{"compound": "InBP2", "space_group": "P-4m2", "method": "DFT-PBE", "lowest zone-center optical phonon frequency (negative if imaginary) [cm-1]": 112.0}
{"compound": "SnMgH3", "space_group": "Cmcm", "method": "DFT-PBE", "DOS within ~0.2 eV of E_F [states/eV per atom]": 0.160}
{"compound": "zinc-blende ZnS", "space_group": "F-43m", "method": "DFT (LDA)", "computed lowest direct bandgap [eV]": 2.062, "lab value": "band gap 3.8 eV (zincblende, direct)"}
{"compound": "Al2In4As5Sb", "space_group": "Cm", "system": "+2% (100) biaxial strain", "method": "DFT-r2SCAN", "a-axis length [angstrom]": 14.04, "length of lattice vector b [angstrom]": 4.362, "lattice parameter c [angstrom]": 12.34, "mass density [g cm⁻³]": 4.938, "average nearest-neighbor distance [angstrom]": 2.555, "shortest As–neighbor distance in the first coordination shell [angstrom]": 2.450}
{"compound": "AlGa3Na", "space_group": "P6/mmm", "method": "PET-MAD-S 1.6 (machine-learned potential)", "mean atomic volume [Å^3/atom]": 19.4}
{"compound": "ordered Cd0.875Zn0.125S", "space_group": "P3m1", "system": "+0.8% (11-20) biaxial strain", "method": "DFT (LDA)", "hole conductivity effective mass (directional harmonic mean) [m0]": 0.294, "energy relative to the unstrained structure [meV/atom]": 0.869, "mean in-plane stress (negative in compression) [GPa]": 0.737}
{"compound": "Se", "space_group": "P3_121", "system": "+1.5% (0001) biaxial strain", "method": "PBE+D3(BJ)", "mean atomic volume [Å^3/atom]": 24.8, "lab value": "unstrained Se (P3121): volume 26.10 Å³/atom (diffraction)"}
{"compound": "W2ZnCdO8", "space_group": "P2", "method": "DFT-PBEsol", "E_f [eV atom⁻¹]": -1.94}